Calculated properties

| compound | symmetry | system | functional | result | experimental value |
|---|---|---|---|---|---|
| trigonal CaCd2As2 | P-3m1 | +1.5% biaxial strain parallel to (0001) | PBE0 | calculated band-gap energy 1.36 eV | - |
| cubic potassium cadmium fluoride | Pm-3m | - | SevenNet-0 (machine-learned potential) | mean atomic volume 17.9 Å^3/atom | KCdF3 (Pnma): volume = 16.13 Å³/atom (diffraction) |
| tetragonal AgCuGa2Se4 | I-4 | at 6 GPa | PBEsol | a-axis length 5.603 Å; lattice parameter c 10.90 Å; density ρ 6.079 g/cm^3; mean nearest-neighbour distance 2.372 Å; shortest Ag nearest-neighbour distance 2.511 Å; longest Ag bond length in the first coordination shell 2.511 Å | - |
| hexagonal Cs2Se (caesium selenide) | P63/mmc | - | LDA | mean atomic volume 37.8 Å^3/atom | - |
| trigonal Tl2TiF6 | P-3m1 | - | PBE | bulk modulus 23 GPa | - |
| trigonal VSi3C4 | P3m1 | lattice parameters set to ZrSi3C4 values | r2SCAN | calculated band-gap energy 0.00 eV | - |
| orthorhombic tungsten phosphide | - | - | PET-MAD-S 1.6 (machine-learned potential) | mean atomic volume 14.5 Å^3/atom | volume = 14.39 Å³/atom (diffraction) |
| cubic TaCu | Pm-3m | - | r2SCAN | calculated band-gap energy 0.00 eV | - |